HfZr₂TiO₈ (C222, #21), uniaxially strained by -1% along [100]
functional: MACE-MPA-0 (machine-learned potential)
volume: 14.0 Å³ per atom

Ti5SnN6 (C2/m), +3% biaxial strain in the (001) plane
functional: DFT (PBE)
density of states within about 0.4 eV of the Fermi level: 0.526 states/eV per atom
energy relative to the unstrained cell: 25.62 meV/atom
mean in-plane stress, positive in tension: 12.52 GPa

BST 50/50 (Amm2, #38), +2.4% equibiaxial strain in (001), other strain components zero
functional: DFT (PBEsol)
remark: without LO-TO splitting
highest zone-center phonon: 644 cm⁻¹

antifluorite dimagnesium plumbide, uniaxially strained by -2% along [110]
functional: PET-OMat-S (machine-learned potential)
energy relative to the unstrained cell: 1.712 meV/atom
uniaxial stress, positive in tension: -1.006 GPa

Sn₆MgZnO₈, two-dimensional (2D) nanosheet, in-plane strain: +4%, biaxial
functional: DFT (r2SCAN)
hole mass (harmonic mean over directions): 3.958 m_e
energy relative to the unstrained cell: 29.72 meV/atom
mean in-plane stress, positive in tension: 3.131 N/m

MgSiN2 (R3m)
functional: DFT (PBEsol)
remark: without LO-TO splitting
highest zone-center phonon: 1045 cm⁻¹
observed: MgSiN2 (wurtzite-derived orthorhombic, Pna21): highest zone-centre phonon = 1026 cm⁻¹ (powder, Raman)

Zn₂SSe (P-4m2, #115), (001) plane strained biaxially by +0.5%
functional: DFT (PBE)
hole mass (harmonic mean over directions): 0.286 m_e
energy relative to the unstrained cell: 0.184 meV/atom
mean in-plane stress, positive in tension: 0.399 GPa

chromous iodide (P2₁, #4)
functional: TPSS
largest spin moment on one atom: 3.676 μB
observed: CrI2 (Cmc21): ordered moment = 2.95 μB (for Cr, 8 K, time-of-flight neutron powder diffraction)

AuFeOS (R3m, #160), (0001) plane strained biaxially by -1.2%
functional: rev-vdW-DF2
lattice constant a: 2.830 Å
lattice constant c: 25.18 Å
density: 8.581 g/cm³
mean distance to the nearest neighbour: 2.225 Å
shortest distance from Fe to its first shell of neighbours: 1.916 Å
longest distance from Fe to its first shell of neighbours: 1.916 Å

MgFeSe₂ (Cm, #8)
functional: PET-OMat-S (machine-learned potential)
remark: without LO-TO splitting
highest zone-center phonon: 292 cm⁻¹

WO3 (P21/c)
functional: TPSS
remark: doubtful
hole mass (harmonic mean over directions): 1.727 m_e

PdCoSi (Amm2, #38)
functional: DFT (PBE)
magnetic moment: 0.19 μB per atom

titanium disulphide (P-3m1, #164)
functional: DFT (r2SCAN)
theoretical band gap: 0.00 eV
observed: band gap = 0.3 eV (give or take 0.1, an indirect gap, at an unstated temperature, by angle-resolved photoemission, on a nearly stoichiometric sample)

HfZrTi₂O₈ (P2, #3)
functional: DFT (r2SCAN)
hole mass (harmonic mean over directions): 1.960 m_e

TiNiSi (F-43m)
functional: LAK
formation energy: -0.68 eV per atom

CoCu₃ (Pmm2, #25)
functional: rSCAN
remark: doubtful: it includes the strain energy of another functional's geometry
formation energy: 0.13 eV per atom

PtNi₆CuAl₈ (Pmmm, #47), -1.5% strain along the [001] axis, no transverse cell relaxation
functional: DFT-LDA
density of states within about 0.4 eV of the Fermi level: 0.336 states/eV per atom
energy relative to the unstrained cell: 1.831 meV/atom
uniaxial stress, positive in tension: -3.354 GPa

ZnB₄Ge (Pmmm, #47), at p = 3 GPa
functional: DFT (PBEsol)
longest distance from Zn to its first shell of neighbours: 2.469 Å
change in volume: -2.068 %

Fe₂Pt₂PdNi₃ (Pmm2, #25), uniaxially strained by -4.5% along [001]
functional: DFT (PBEsol)
density of states within about 0.2 eV of the Fermi level: 0.891 states/eV per atom
spin polarisation near the Fermi level: -57.52 %
largest spin moment on one atom: 3.038 μB
energy relative to the unstrained cell: 14.01 meV/atom
uniaxial stress, positive in tension: -7.395 GPa

LuPtSn₂ (P4/mmm, #123)
functional: DFT (PBEsol)
density of states within about 0.2 eV of the Fermi level: 0.464 states/eV per atom
mean Fermi velocity: 6.966 10⁵ m/s

MgGeNBi (P3m1, #156)
functional: DFT (PBEsol)
volume: 21.5 Å³ per atom

sodium chromium oxide (C2/m, #12), (001) plane strained biaxially by +3%
functional: DFT (PBEsol)
magnetic moment: 0.00 μB per atom

HAsTe₃ (R-3, #148), at p = 0.5 GPa
functional: PBE+D3(BJ)
density of states within about 0.2 eV of the Fermi level: 0.455 states/eV per atom

Ti₄NbN₅ (R-3m, #166), uniaxially strained by +0.75% along [11-20]
functional: DFT (PBE)
volume: 9.9 Å³ per atom